{"formula": "Hf2SnGeO8", "sg": "Immm", "xc": "PBEsol", "mean atomic volume [Å³/atom]": 11.6}
{"formula": "Ba2BiTaO6", "sg": "R-3", "xc": "PBEsol", "ρ_calc [g/cm^3]": 8.082, "average nearest-neighbour interatomic distance [Å]": 2.171, "a-axis length [Å]": 6.084, "c-axis lattice parameter [Å]": 14.62, "average nearest-neighbor distance at the 6-coordinate Bi site [Å]": 2.336}
{"formula": "B2 PdAl", "xc": "LDA", "C44 [GPa]": 92.62, "polycrystalline Poisson's ratio ν (Hill average)": 0.357, "longitudinal sound speed in the polycrystalline material [km/s]": 5.696, "polycrystalline shear wave velocity [km/s]": 2.687, "elastic-constant Debye temperature TD [K]": 375.4}
{"formula": "NbRu2IrO8", "sg": "Cmm2", "case": "-1% uniaxial strain along [001]", "xc": "SevenNet-l3i5 (machine-learned potential)", "mean atomic volume [Å³/atom]": 11.2}
{"formula": "RbKH4N2", "sg": "Pm", "case": "-1.5% uniaxial strain along [100]", "xc": "PBE+D3(BJ)", "direction-averaged hole mass mh (harmonic mean) [m_e]": 1.482}
{"formula": "ScVC2", "sg": "R-3m", "case": "-0.75% biaxial strain in the (0001) plane", "xc": "PBE", "density of electronic states g(E) within roughly 0.2 eV on either side of the Fermi level [states/eV per atom]": 0.218, "⟨vF⟩ [10⁵ m/s]": 4.167, "E(ε) − E(0) [meV per atom]": 1.982, "avg. in-plane stress (+ = tension) [GPa]": -3.412}
{"formula": "B20 CoSi", "sg": "P213", "case": "+0.5% biaxial strain in the (001) plane", "xc": "PET-OMat-S (machine-learned potential)", "E(ε) − E(0) [meV per atom]": 0.645, "avg. in-plane stress (+ = tension) [GPa]": 1.899}
{"formula": "MnLi", "sg": "Pm-3m", "xc": "PW91", "remark": "doubtful: it includes the strain energy of another functional's geometry", "ΔHf [eV/atom]": 0.39}
{"formula": "Li6BiSbO8", "sg": "P2", "xc": "MACE-MPA-0 (machine-learned potential)", "mean atomic volume [Å³/atom]": 10.3}
{"formula": "NbAs", "sg": "I4_1md", "xc": "r2SCAN", "B0 [GPa]": 171, "experiment": "bulk modulus = 179.6 GPa (tetragonal, powder, 300 K, high-pressure XRD)"}
{"formula": "ordered Si0.5Sn0.25Ge0.25", "sg": "P31m", "case": "-3% biaxial strain in the (0001) plane", "xc": "r2SCAN", "calculated minimum direct energy gap [eV]": 0.818}
{"formula": "ordered HfS0.5Se1.5", "sg": "P-3m1", "case": "P-3m1 order with 25% unlike pairs", "xc": "MACE-MPA-0+D3(BJ) (machine-learned potential)", "ΔHf [eV/atom]": -1.46}